GGA-PBEsol gives lead titanate in P4mm (+0.75% biaxial strain in the (001) plane) a volume per atom of 12.5 Å³ per atom. Experiment gives unstrained PbTiO3 (P4mm) a volume of 12.62 Å³/atom (298 K, diffraction).

LAK gives RuOsAl2 in P4/mmm a volume per atom of 13.6 Å³ per atom.

PET-MAD-S 1.6 (machine-learned potential) gives MgZnO2 in R3m (+1.5% biaxial strain in the (0001) plane) a volume per atom of 12.0 Å³ per atom.

GGA-PBEsol predicts that cubic cadmium telluride (-0.5% biaxial strain in the (001) plane) has a volume per atom of 34.2 Å³ per atom. Experimentally, unstrained CdTe (F-43m) has a volume of 34.01 Å³/atom (diffraction).

r²SCAN gives indium in I4/mmm (+1% biaxial strain in the (110) plane) a volume per atom of 26.1 Å³ per atom. Experiment gives unstrained In (I4/mmm) a volume of 26.14 Å³/atom (diffraction).

GGA-PBEsol predicts that fluorite-type lutetium dihydride (at 4 GPa) has a volume per atom of 9.8 Å³ per atom. When LuH2 (Fm-3m) at ambient pressure is measured, the volume is 10.62 Å³/atom (diffraction).

PET-MAD-S 1.6+D3(BJ) (machine-learned potential) gives 2H-tin disulfide in P-3m1 (-3% biaxial strain in the (0001) plane) a volume per atom of 22.1 Å³ per atom.

PET-MAD-S 1.6 (machine-learned potential) predicts that AlB2-type tantalum diboride has a volume per atom of 9.1 Å³ per atom. When it is measured, the volume is 8.98 Å³/atom (diffraction).